First-principles data

Crystal & Symmetry & Case & Functional & Remark & Result & lab value \\
\hline
Ba$_{2}$SrRuO$_{6}$ & I4/m & -1.5% biaxial strain in the (001) plane & SOGGA11 & not the ground state & average volume per atom 15.9 Å^3/atom & - \\
2H-Au & - & -0.5% uniaxial strain along [11-20] & LDA & - & average volume per atom 16.8 Å^3/atom & unstrained Au (P63/mmc): volume 17.77 Å³/atom (diffraction) \\
Ba$_{2}$Sc$_{2}$Ag$_{2}$S$_{4}$TeSe & Amm2 & - & PBEsol & doubtful: the cell and its end members may not have kept one structure & energy of mixing ΔE$_{mix}$ (reference states: BaScAgS$_{2}$Se and BaScAgS$_{2}$Te, both in space group Cmcm) 7.262 meV per atom & - \\
ordered InP$_{0.5}$As$_{0.5}$ & P3m1 & - & MACE-MPA-0 (machine-learned potential) & - & formation energy -0.24 eV atom⁻¹ & - \\